Formula, Symmetry, Functional, Volume per atom [A^3/atom], expt.
VTiO4, Cmmm, PET-OMat-S (machine-learned potential), 10.5, -
ordered Cd0.75Zn0.25Se, Pmm2, PBEsol, 26.6, -
w-BN, -, PBEsol, 5.9, BN (F-43m): volume = 5.91 Å³/atom (diffraction)
cubic perovskite RuBaO3, -, r²SCAN, 13.0, RuBaO3 (R-3m): volume = 13.78 Å³/atom (diffraction)
Mn2CsP2, I4/mmm, PBEsol, 20.4, volume = 23.87 Å³/atom (diffraction)
AlTlZnO4, R3m, MACE-MPA-0+D3(BJ) (machine-learned potential), 12.0, -
ordered InP0.5As0.5, P2_13, PET-OMat-S (machine-learned potential), 25.5, -
MoSeTe, R3m, LDA, 22.1, -
PtK2C2, P-3m1, PBE, 24.6, -
Cd2SnPb2S5, R3m, PBEsol, 22.8, -
WNbSe4, C2/m, rev-vdW-DF2, 21.2, -
ordered Mg2.5Zn0.5SiO5, C2/m, rigid-ion Morse (force field), 10.7, -
WZrN2, P-6, MACE-MPA-0 (machine-learned potential), 11.6, -
HfTi2CN2, Imm2, PBEsol, 10.3, -
ordered Al0.25In0.25Ga0.5Sb0.75As0.25, Pm, r²SCAN, 28.9, -
ordered Ga0.75Al0.25As0.75Sb0.25, Pmm2, PBEsol, 24.1, -
omega-phase Zr, -, PBE, 23.1, Zr (Im-3m): volume = 23.72 Å³/atom (diffraction)
Al2NP, R-3m, SevenNet-0 (machine-learned potential), 11.7, -
NbBiLi2O6, C2/m, PBEsol, 12.8, -
GaScAl2O6, Cm, SevenNet-l3i5 (machine-learned potential), 10.3, -
gamma-CuCl, -, PET-OMAD-S (machine-learned potential), 18.5, volume = 19.90 Å³/atom (diffraction)
L10 FeNi, P4/mmm, PBEsol, 10.8, volume = 11.49 Å³/atom (diffraction)
rocksalt PbSe, Fm-3m, GFN1-xTB (tight binding), 26.0, "volume = 28.45 Å³/atom (120 K, diffraction)"
ZnPtZr2, P4mm, MACE-MPA-0 (machine-learned potential), 18.7, -
WHfN2, P-6m2, r²SCAN, 10.8, -
ordered Zn0.25Cd0.25Hg0.5S0.75Se0.25, Pmm2, PET-MAD-S 1.6 (machine-learned potential), 24.9, -
NiAlCu12Ti2, Fmm2, MACE-MPA-0 (machine-learned potential), 12.6, -
GaB5Sb2As4, Cm, PBE, 16.8, -
2H β-GaSe, -, PBE+D3(BJ), 24.7, volume = 24.24 Å³/atom (diffraction)
Zn3S2Te, R3, Stillinger-Weber (force field), 22.9, -
PtSnS, P213, PBEsol, 19.0, -
SnCuMg, F-43m, PBE, 20.3, volume = 20.09 Å³/atom (diffraction)